Calculated properties

## orthorhombic BTO, (001)-plane biaxial strain: +1.5%
GGA-PBEsol results
computed VBM–CBM gap: 2.34 eV
experiment: unstrained BaTiO3 (tetragonal, P4mm): band gap 3.2 eV (approximate)

## willemite-II silicon nitride
GGA-PBE results
computed VBM–CBM gap: 4.13 eV
experiment: Si3N4 (c (cubic), Fd-3m): band gap 4.8 eV

## Hf3Pd (space group P63/mmc), at a pressure of 5 GPa
PW91 results
computed VBM–CBM gap: 0.00 eV

## gold(I) chloride, sheet, under an in-plane biaxial strain of +1%
HSE results
computed VBM–CBM gap: 3.49 eV

## KSnS2 (space group R-3m)
GGA-PBE results
computed VBM–CBM gap: 0.00 eV

## Ca3SbN (space group Pm-3m)
PW91 results
computed VBM–CBM gap: 0.45 eV

## Pb2ZrGeO6 (space group Amm2)
HSE results
computed VBM–CBM gap: 3.63 eV

## HgMgS2 (space group P3m1)
revPBE results
computed VBM–CBM gap: 0.93 eV

## α-lithium gallate (space group R-3m), -1% strain applied along the [0001] axis
GW (G0W0@PBE) results
computed VBM–CBM gap: 6.14 eV
experiment: unstrained LiGaO2 (Pna21): band gap 5.6 eV (powder, optical band gap)

## In2ScAlN4 (space group Pm)
HSE results
computed VBM–CBM gap: 2.07 eV

## Ga4Al4N7As (space group Pm), at 4.5 GPa
GGA-PBE results
computed VBM–CBM gap: 0.00 eV

## InScN2 (space group P3m1), (0001)-plane biaxial strain: -1%
GW (G0W0@PBE) results
computed VBM–CBM gap: 2.17 eV